DFT results

According to SevenNet-0+D3(BJ) (machine-learned potential), W₂S₃Se (space group P3̄m1) (+2.4% equibiaxial strain in (0001), other strain components zero) (remark: without LO-TO splitting) has a highest-frequency Γ mode without LO–TO splitting of 391 cm⁻¹.
According to GGA-PBEsol, LaScAl₂O₆ (space group I4̄2m) (remark: without LO-TO splitting) has a highest-frequency Γ mode without LO–TO splitting of 766 cm⁻¹.
At the PET-OMAD-S (machine-learned potential) level, Sn₂CdIn (space group Fm3̄m) (remark: without LO-TO splitting) shows a highest-frequency Γ mode without LO–TO splitting of 95 cm⁻¹.
According to DFT-LDA, hcp Cu (ε_biax = +2% in the (112̄0) plane) (remark: without LO-TO splitting) has a highest-frequency Γ mode without LO–TO splitting of 238 cm⁻¹.
According to PBE+D3(BJ), BiSbSeTe₂ (space group P2₁/m) (remark: without LO-TO splitting) has a highest-frequency Γ mode without LO–TO splitting of 170 cm⁻¹.
At the DFT-LDA level, ScGaAlInO6 (space group R3) (+0.75% uniaxial strain along [0001]) (remark: without LO-TO splitting) shows a highest-frequency Γ mode without LO–TO splitting of 682 cm⁻¹.
At the DFT-LDA level, Hg2ZnTe3 (space group Imm2) (remark: without LO-TO splitting) shows a highest-frequency Γ mode without LO–TO splitting of 182 cm⁻¹.
According to PET-OMat-S (machine-learned potential), InGaSb₂ (space group P3m1) (ε_biax = -1% in the (0001) plane) (remark: without LO-TO splitting) has a highest-frequency Γ mode without LO–TO splitting of 196 cm⁻¹.
At the Tersoff (force field) level, wurtzite GaAs (space group P63mc) (+3.6% uniaxial strain along [11-20]) (remark: without LO-TO splitting) shows a highest-frequency Γ mode without LO–TO splitting of 343 cm⁻¹. In experiments on GaAs (P63mc), the highest zone-centre phonon is 267 cm⁻¹ (nanostructure, Raman scattering at room temperature).
At the GGA-PBEsol level, CdO (space group F4̄3m) (ε_biax = -1% in the (110) plane) (remark: without LO-TO splitting) shows a highest-frequency Γ mode without LO–TO splitting of 349 cm⁻¹. Experimentally, unstrained CdO (rocksalt, Fm-3m) has a highest zone-centre phonon of 262 cm⁻¹ (infrared measurements).
At the GGA-PBE level, alpha-MnS (at a pressure of 12 GPa) (remark: not the ground state; without LO-TO splitting) shows a highest-frequency Γ mode without LO–TO splitting of 299 cm⁻¹. As measured, MnS (rock salt, Fm-3m) at ambient pressure has a highest zone-centre phonon of 185 cm⁻¹ (infrared reflectance).
At the EAM (force field) level, hcp Mg (space group P63/mmc) (-2% biaxial strain in the (0001) plane) (remark: without LO-TO splitting) shows a highest-frequency Γ mode without LO–TO splitting of 324 cm⁻¹. Measurements on unstrained Mg (hcp, P63/mmc) find a highest zone-centre phonon of 7.23 THz (290 K, Γ3+ mode, from force-constant fit to measured phonon data).